PBE0 run on AlHfAu2 (space group Fm-3m, cubic) finished: average volume per atom = 17.8 Å3/atom
PBE+D3 run on zircon-type ScPO4 (space group I41/amd) finished: highest zone-centre mode frequency (LO/TO splitting included) = 1168 cm⁻¹
optB86b-vdW run on nickel tungstate (space group P2/c, monoclinic) finished: average volume per atom = 10.6 Å3/atom; vs measured: volume = 10.65 Å³/atom (diffraction)
B3LYP run on α-lithium metaborate finished: calculated energy gap = 7.33 eV; vs measured: optical gap = 7.56 eV (vacuum-UV transmission cutoff)
HISS run on spinel Sc2CdS4, r2SCAN-optimized structure finished: calculated minimum vertical gap between the valence and conduction bands = 2.50 eV; vs measured: optical gap = 2.3 eV (spinel, optical absorption)
G₀W₀@r2SCAN run on orthorhombic PdSe2 (space group Pbca), on the r2SCAN structure finished: calculated minimum vertical gap between the valence and conduction bands = 1.42 eV
LAK run on YbKSiS4 (space group P21, monoclinic) finished: formation enthalpy = -1.50 eV/atom
BLYP run on cesium lithium sulfate (space group Pnma, orthorhombic) finished: formation enthalpy = -1.87 eV/atom
HSE06 run on lanthanum vanadate (space group P21/c, monoclinic) finished: highest zone-centre mode frequency (LO/TO splitting included) = 967 cm⁻¹
B3LYP run on Rb3Nb2AsSe11 (space group Cc) finished: calculated energy gap = 2.44 eV
rVV10 run on rutile germanium dioxide (space group P42/mnm, tetragonal) finished: incompressibility = 198 GPa; vs measured: bulk modulus = 258 GPa (argutite, isothermal)
r2SCAN+rVV10 run on rock-salt ytterbium monosulfide (space group Fm-3m, cubic) finished: elastic constant C33 = 193 GPa, elastic constant C44 = 42.5 GPa, elastic constant C66 = 42.5 GPa
revPBE run on NaB3O5 (space group P21/c) finished: formation enthalpy = -2.28 eV/atom; vs measured: formation enthalpy = -2299.1 kJ/mol, or -2.6476 eV/atom (monoclinic, 298 K)
RPBE run on Cr (space group Im-3m) finished: sound velocity, longitudinal = 6.51 km s⁻¹, shear-wave speed = 4.12 km s⁻¹, Debye temperature (Θ_D) = 580 K; vs measured: longitudinal speed of sound = 6.608 km/s (polycrystal, 293 K), transverse speed of sound = 3980 m/s (A2 (bcc), 323 K), Debye temperature = 630 K (bcc)
optB86b-vdW run on niobium iron antimonide half-Heusler finished: spin moment per Nb atom = 0.00 μ_B, spin moment per Fe atom = 0.00 μ_B
PBEsol, at 300 K with vibrations, on the crystal relaxed again in that run on orthorhombic osmium diboride (space group Pmmn, orthorhombic) finished: average volume per atom = 9.1 Å3/atom; vs measured: volume = 9.14 Å³/atom (diffraction)
HSE06 run on KInS2 (space group C2/c) finished: average volume per atom = 28.7 Å3/atom; vs measured: volume = 27.91 Å³/atom (diffraction)
BEEF-vdW run on Ta2Ba3Se9 (space group P21/c, monoclinic) finished: average volume per atom = 30.3 Å3/atom; vs measured: volume = 28.37 Å³/atom (273 K, diffraction)
BLYP run on TiCo2Si (space group Fm-3m, cubic) finished: formation enthalpy = -0.52 eV/atom; vs measured: formation enthalpy = -245.6 kJ/mol (powder, 298 K, high-temperature direct synthesis calorimetry)
r2SCAN+D3 run on SnTiRh2 (space group I4/mmm, tetragonal) finished: a-axis lattice constant = 4.098 Å, lattice parameter c = 7.281 Å
r2SCAN0 run on hcp Hf (space group P63/mmc) finished: elastic constant C33 = 248 GPa, elastic constant C44 = 82.3 GPa, elastic constant C66 = 76.1 GPa; vs measured: C33 = 196.9 GPa (hcp, single crystal, 298 K, contains 4.1 mass% Zr), C44 = 55.7 GPa (hexagonal, single crystal, 293 K), C66 = 52 GPa (hcp, single crystal, 298 K, contains 4.1 mass% Zr)
HSE06+D3 run on B2 AgMg finished: formation enthalpy = -0.26 eV/atom; vs measured: formation enthalpy = -36.9 kJ/mol (at 273 K, by solution calorimetry)
revPBE run on cubic barium zirconate (space group Pm-3m, cubic) finished: highest zone-centre mode frequency (LO/TO splitting included) = 644 cm⁻¹
r2SCANh run on monoclinic WO2 (space group P21/c) finished: a-axis lattice constant = 5.541 Å, unit-cell parameter b = 4.908 Å, lattice parameter c = 5.662 Å, angle between the a and c axes = 120.91 deg; vs measured: a = 4.86, c = 2.77 Å (distorted rutile, rutile-type tetragonal cell of distorted structure, on the paper's own axes)